formula  symmetry  case  theory  remark  result  lab value
TiCu  P-6m2  -  GGA-PBE  -  lattice parameter a 2.707 angstrom; lattice parameter c 4.554 angstrom; mass density 6.401 g cm⁻³; average nearest-neighbor distance 2.707 angstrom  TiCu (amorphous): density 6.25 g/cm³
ScAlO₃ (scandium aluminate)  R3c  -  MACE-MPA-0 (machine-learned potential)  -  V/N 10.0 A^3/atom  ScAlO3 (Pnma): volume 9.30 Å³/atom (283 K, diffraction)
F₈Fe₂Mg  I422  -  PBE+U  -  net magnetization 0.00 μ_B/atom  -
CuRh  P6̄m2  -  GGA-PBEsol  -  lowest optical phonon frequency at Γ (imaginary shown as negative) 113.4 cm^-1  -
C₄Mo₃Ti  P3m1  -  DFT-LDA  -  mass density 6.975 g cm⁻³; average nearest-neighbor distance 2.035 angstrom; lattice parameter a 3.522 angstrom; lattice parameter c 8.504 angstrom; ⟨dNN⟩ (Mo site, 4-fold coordination) 2.047 angstrom  -
alpha-mercurous molybdate  -  -  GGA-PBEsol  doubtful: it includes the strain energy of another functional's geometry  E_form -1.25 eV atom⁻¹  -
PbSe  -  sheet, +2% biaxial strain in its plane  GGA-PBEsol  -  valence band maximum below the vacuum level 4.63 eV  -
CCrMo  P3m1  with the lattice vectors of HfMoC  GGA-PBE  -  c-axis unscreened plasma energy 3.031 eV; direction-averaged ρλ 11.54 10⁻¹⁶ Ω m²; bulk resistivity × MFP, basal plane 10.21 10⁻¹⁶ Ω m²; ρ0λ along c 15.58 10⁻¹⁶ Ω m²  -
Ge₂N₄Si  Cc  ε_biax = -1.5% in the (010) plane  GGA-PBE  doubtful  directionally averaged hole effective mass (harmonic mean) 1.270 m0  -
Ba₅MnNb₄O₁₅  R3̄m  -  PBE+U  -  E_form -3.18 eV atom⁻¹  -
Ag2PdSn  P3m1  at 8 GPa  GGA-PBEsol  -  V/N 16.9 A^3/atom  -
O₄RuTa  Cmmm  under an applied pressure of 5 GPa  WC  -  calculated E_gap 0.00 eV  -
MnNi₉Pt₂  P4/mmm  -  GGA-PBEsol  -  net magnetization 0.82 μ_B/atom  -
GaIn₃Sb₄  P4̄3m  -  GGA-PBE  doubtful; without LO-TO splitting  highest phonon wavenumber at q = 0 (without LO–TO splitting) 179 cm^-1  -
Bi3SbTe6  R3m  +1% biaxial strain in the (0001) plane  PBE+D3(BJ)  doubtful: the gap is so narrow that the bands may be crossed or inverted  calculated E_gap 0.12 eV  -
Au₂KRb  Fm3̄m  -  r2SCAN meta-GGA  without LO-TO splitting  highest phonon wavenumber at q = 0 (without LO–TO splitting) 99 cm^-1  -